Calculated properties

| formula | space group | case | functional | result | measured |
|---|---|---|---|---|---|
| InGa2AlS6 | C2/c | (001) surface, 12.4 Å film | DFT (LDA) | calculated lowest direct bandgap 1.429 eV | - |
| HfSSe | Cm | sheet, 2 layers | HISS+SOC | calculated lowest direct bandgap 1.787 eV | - |
| monoclinic Cs2Li3Br5 | No. 12 | (010) facet, thickness t = 4.3 Å | HISS+SOC | calculated lowest direct bandgap 6.023 eV | - |
| MgPbSnSe3 | P3m1 | (11-20) surface, 6.2 Å film | GLLB-SC | calculated lowest direct bandgap 1.389 eV | - |
| BeGeN2 | Pna21 | - | DFT-PBEsol | calculated lowest direct bandgap 3.489 eV | BeGeN2 (Pmc21): band gap 4.9 eV (powder, diffuse reflectance) |
| tetragonal HgZnO2 | No. 122 | (110) facet, thickness t = 3.5 Å | DFT-HSE06 | calculated lowest direct bandgap 3.413 eV | - |
| Sn2SSe3 | Pmn21 | - | LDA (VWN) | calculated lowest direct bandgap 0.620 eV | - |
| trigonal MgCd3STe3 | No. 156 | - | DFT-HSE06 | calculated lowest direct bandgap 1.632 eV; directional harmonic mean hole mass ⟨1/m_h*⟩⁻¹ 0.314 mₑ | - |